Calculated properties

DFT (r2SCAN) gives Ba3MgO4 (P21/m) a heat of formation of -2.74 eV atom⁻¹. PBE, from the elastic constants predicts that LaRu2As2 (lanthanum ruthenium arsenide) (I4/mmm) has a polycrystalline longitudinal sound velocity of 4.50 km s⁻¹, a polycrystalline shear wave velocity v_s of 2.48 km s⁻¹ and an elastic Debye temperature of 298 K. DFT (r2SCAN) predicts that K6OSeI2 (Fm-3m) has a ρ of 2.61 g/cc, a ΔE vs. competing phases of 65 meV atom⁻¹ and an energy of cohesion of 2.68 eV atom⁻¹. r2SCAN+rVV10 predicts that ZnCo4S5 (zinc cobalt sulfide) (Cmc21) has a net magnetic moment μ of 0.00 μ_B/atom. DD-r2SCANH gives LiB3CO3 (C2) a calculated band-gap energy of 4.89 eV. hybrid DFT (HSE06) gives CaAu2O4 (calcium gold oxide) (I41/a) a calculated smallest direct band-gap energy E_g,dir of 3.36 eV. r2SCAN+rVV10 gives KAg4Br5 (potassium silver bromide) (C2221) a calculated smallest direct band-gap energy E_g,dir of 1.66 eV. DFT (PBE) gives the Ti-Ta compound Ti2Ta (I4/mmm) a K_0 of 128 GPa. DFT (r2SCAN) predicts that KScTe4 (P4/nbm) has a mean atomic volume of 32.5 Å³/atom. DFT (r2SCAN) predicts that Na3YBr6 (P21/c) has a mean atomic volume of 29.6 Å³/atom. DFT (r2SCAN) gives NbRu3B (niobium ruthenium boride) (Pm-3m) (without spin polarization) a ρ of 10.19 g/cc, an energy of cohesion of 6.60 eV atom⁻¹ and a Fermi-level density of states of 0.28 per eV per atom. hybrid DFT (HSE06) gives double perovskite MoMgSr2O6 (I4/m) a calculated smallest direct band-gap energy E_g,dir of 3.67 eV, a ρ of 5.31 g/cc and a ΔE vs. competing phases of -17 meV atom⁻¹. In the lab, it shows a band gap of 2.7 eV (powder, diffuse reflectance). DFT (r2SCAN) gives beta-Cu2BaS2 a ρ of 5.71 g/cc and an energy of cohesion of 4.26 eV atom⁻¹. DFT (r2SCAN) predicts that CaY2ZrO6 (calcium yttrium zirconium oxide) (R3) has a net magnetic moment μ of 0.00 μ_B/atom. r2SCAN+rVV10 gives SrNiF6 (strontium nickel fluoride) (R-3m) a mean atomic volume of 11.8 Å³/atom. Measurements on it find a volume of 12.02 Å³/atom (diffraction). DFT (r2SCAN) predicts that As6O5Cl8 (P1) has a heat of formation of -1.01 eV atom⁻¹.